DFT results

Ta3VN4O4 (space group Cm) (+3% uniaxial strain along [010]) was studied in DFT-PBE, where its volume equals 13.4 Å³ per atom.

Within PET-OMat-S (machine-learned potential), purple plague (gold dialuminide) (space group Fm3̄m, cubic) (keeping the AuGa₂ lattice) is found to have a bulk modulus of 75 GPa.

Within PET-OMat-S (machine-learned potential), a sheet of GeBi2Te4 (+3% biaxial strain in its plane) is found to have an energy relative to the unstrained cell of 9.666 meV/atom and a mean in-plane stress, positive in tension of 2.122 N/m.

Nb₂SeS (space group P6̄m2, hexagonal) was studied in PET-MAD-S 1.6 (machine-learned potential), where its shear modulus (Hill average) equals 85.49 GPa, its Young's modulus (Hill average) equals 214.7 GPa, its elastic constant C11 equals 203.8 GPa, its elastic constant C12 equals 91.20 GPa, its elastic constant C13 equals 119.1 GPa and its elastic constant C33 equals 281.9 GPa.

Within PET-OMat-S+D3(BJ) (machine-learned potential), Ga₃AlAs₄ (space group Pm, monoclinic) ([001], [100] shear strain component = +3%) is found to have an energy relative to the unstrained cell of 2.134 meV/atom and a shear stress of 0.991 GPa.

GeHf₅N₈ (space group Pm, monoclinic) was studied in revPBE (remark: doubtful), where its mean electron effective mass equals 0.46 electron masses.

Within DFT-PBEsol, CsTlH₂ (space group R3̄m, rhombohedral) is found to have a volume of 21.3 Å³ per atom.

Within revPBE, YSc2InN4 (space group P4mm) (at 2.5 GPa) is found to have a calculated band gap of 0.49 eV.

SnSiO₄ (space group I4̄, tetragonal) (+1% equibiaxial strain in (110), other strain components zero) was studied in PBE+D3(BJ) (remark: doubtful), where its hole mass (harmonic mean over directions) equals 4.747 m_e.

Within DFT-PBE, cubic lanthanum aluminium oxide is found to have a volume of 11.1 Å³ per atom. Measurements on it find a volume of 11.08 Å³/atom (diffraction).

Within DFT-PBE, Co₂Cu₇P₃ (space group P3̄c1, trigonal) is found to have a lattice constant a of 6.606 Å and a lattice constant c of 7.961 Å.

Within DFT (r2SCAN), Nb₃Si (space group Pm3̄n, cubic) (keeping the Mo₃Si lattice) is found to have a density of states at the Fermi level of 0.992 states/eV per atom, a shear modulus (Hill average) of 139.4 GPa, a Young's modulus (Hill average) of 363.7 GPa, an elastic constant C11 of 561.0 GPa, an elastic constant C12 of 184.8 GPa and an elastic constant C44 of 113.9 GPa.